Computed values

PET-OMat-S (machine-learned potential) run on D019 WCo3, -3% biaxial strain in the (0001) plane, other dimensions held (remark: without LO-TO splitting) finished: top optical phonon = 347 cm-1
r2SCAN run on Ag2HgGeSe2Te2 [Fmm2], +3% uniaxial strain along [100] (remark: without LO-TO splitting) finished: top optical phonon = 240 cm-1
EAM (force field) run on WPt2 [Immm], at 8 GPa (remark: without LO-TO splitting) finished: top optical phonon = 146 cm-1
PBEsol run on scandium(III) oxide [R-3] (remark: without LO-TO splitting) finished: top optical phonon = 647 cm-1; vs measured: Sc2O3 (Ia-3): highest zone-centre phonon 669 cm⁻¹ (powder, Raman)
PBEsol run on SbInS3 [R3c] (remark: without LO-TO splitting) finished: top optical phonon = 304 cm-1
HSE06 run on cubic tungstic oxide, +2.4% biaxial strain in the (111) plane (remark: without LO-TO splitting) finished: top optical phonon = 570 cm-1
PBEsol run on Ti3VCN3 [Pmm2] (remark: without LO-TO splitting) finished: top optical phonon = 698 cm-1
LDA run on MgZr3C [Pm-3m] (remark: without LO-TO splitting) finished: top optical phonon = 594 cm-1
rigid-ion Morse (force field) run on titanium orthosilicate [I-4] (remark: without LO-TO splitting) finished: top optical phonon = 1057 cm-1
LDA run on CsAgPo [P4/nmm], +2% biaxial strain in the (001) plane (remark: without LO-TO splitting) finished: top optical phonon = 95 cm-1
r2SCAN run on AlAg2 [I4/mmm] (remark: doubtful; without LO-TO splitting) finished: top optical phonon = 217 cm-1
r2SCAN run on In4P2AsSb [P-4m2] (remark: without LO-TO splitting) finished: top optical phonon = 310 cm-1
r2SCAN run on kotulskite (palladium monotelluride), -1.2% uniaxial strain along [1-100] (remark: without LO-TO splitting) finished: top optical phonon = 165 cm-1
r2SCAN run on In2SbAlAs4 [R3m] (remark: without LO-TO splitting) finished: top optical phonon = 340 cm-1
r2SCAN run on In4PAsSb2 [Pmm2], at 3 GPa (remark: without LO-TO splitting) finished: top optical phonon = 304 cm-1
PET-OMAD-S (machine-learned potential) run on GaB3P2Sb2 [Cmm2] (remark: without LO-TO splitting) finished: top optical phonon = 632 cm-1
PET-OMat-S (machine-learned potential) run on CaCo2As2 [P-3m1] (remark: without LO-TO splitting) finished: top optical phonon = 275 cm-1
SevenNet-0 (machine-learned potential) run on orthorhombic platinum monogermanide, +0.75% biaxial strain in the (100) plane (remark: without LO-TO splitting) finished: top optical phonon = 194 cm-1
PBEsol run on Mg5Se2Te3 [I-4m2], +0.8% uniaxial strain along [001] (remark: without LO-TO splitting) finished: top optical phonon = 298 cm-1
PBEsol run on MnCo2Pb [Fm-3m] (remark: without LO-TO splitting) finished: top optical phonon = 225 cm-1
LDA run on GaOF [R3m], at 6 GPa (remark: without LO-TO splitting) finished: top optical phonon = 582 cm-1
MACE-MPA-0 (machine-learned potential) run on Sc2GeSe [R-3m] (remark: without LO-TO splitting) finished: top optical phonon = 224 cm-1
r2SCAN run on Th2NAsO [P3m1], +1.5% biaxial strain in the (0001) plane (remark: without LO-TO splitting) finished: top optical phonon = 495 cm-1
r2SCAN run on MnPt5Fe2 [I4/mmm] (remark: not the ground state; without LO-TO splitting) finished: top optical phonon = 234 cm-1